Be3H4ClF in P1, No. 1 | hybrid DFT (HSE06) | E_form: -0.83 eV per atom
intermetallic RuOs8Pd in P3m1, No. 156, spin polarisation off | DFT (r2SCAN) | E_form: 0.03 eV per atom
cesium arsenide (Cs3As7) in P-1, No. 2, spin polarisation off | r2SCAN+rVV10 | E_form: -0.49 eV per atom
MoO3 in P63 | DFT (r2SCAN) | E_form: -2.02 eV per atom [experiment: MoO3 (MoO3 type, Pnma): formation enthalpy = -745.6 kJ/mol, or -1.932 eV/atom (298 K)]
magnesium nickel boride (MgNi3B2) in P6222, No. 180 | DFT (PBE) | E_form: -0.39 eV per atom
Co2CrAsO6 in R3, No. 146 | r2SCAN+U | E_form: -1.61 eV per atom
titanium manganese nitride (TiMn2N) in P4/nmm, No. 129 | r2SCAN+rVV10 | E_form: -0.96 eV per atom
B2SeS in R3m | r2SCAN+rVV10 | E_form: -0.33 eV per atom
sodium manganese phosphide (NaMn2P2) in P-3m1, No. 164 | DFT (r2SCAN) | E_form: -0.59 eV per atom
barium platinum oxide (Ba2PtO2) in I4/mmm, No. 139 | DFT (r2SCAN) | E_form: -2.18 eV per atom
GdNiZn in Pnma | DFT (PBE) | E_form: -0.44 eV per atom
lithium cobalt selenide (Li2CoSe2) in Pmma, No. 51 | DFT (r2SCAN) | E_form: -0.91 eV per atom
rubidium potassium indium selenide (RbKIn2Se4) in P4/mcc, No. 124 | r2SCAN+rVV10 | E_form: -1.11 eV per atom
Na3Mn4Sb4 in I4mm | DFT (r2SCAN) | E_form: -0.40 eV per atom
lithium tantalum sulfide (Li3TaS4) in Pmn21, No. 31 | r2SCAN+rVV10 | E_form: -1.35 eV per atom
La2InGa2 in Cmmm | DFT (r2SCAN) | E_form: -0.73 eV per atom
Ca5Pt2Cd in I4/mcm | DFT (r2SCAN) | E_form: -0.72 eV per atom
UCN in C2/m, No. 12 | DFT (r2SCAN) | E_form: -0.93 eV per atom
intermetallic MgGa4 in Immm, No. 71 | DFT (PBE) | E_form: -0.04 eV per atom
barium iron oxide (BaFe2O4) in Cmc21, No. 36 | DFT (r2SCAN) | E_form: -2.19 eV per atom
manganese rhodium silicide (MnRhSi) in Pnma, No. 62 | DFT (r2SCAN) | E_form: -0.72 eV per atom
silver tin telluride (AgSnTe2) in Pmmn, No. 59 | DFT (r2SCAN) | E_form: -0.18 eV per atom
NiB in Pnma | DFT (PBE) | E_form: -0.24 eV per atom [experiment: NiB (Cmcm): formation enthalpy = -46 kJ/mol (quoted from thermochemical reference data)]
Rb2Te in P4/nmm | DFT (PBE) | E_form: -0.96 eV per atom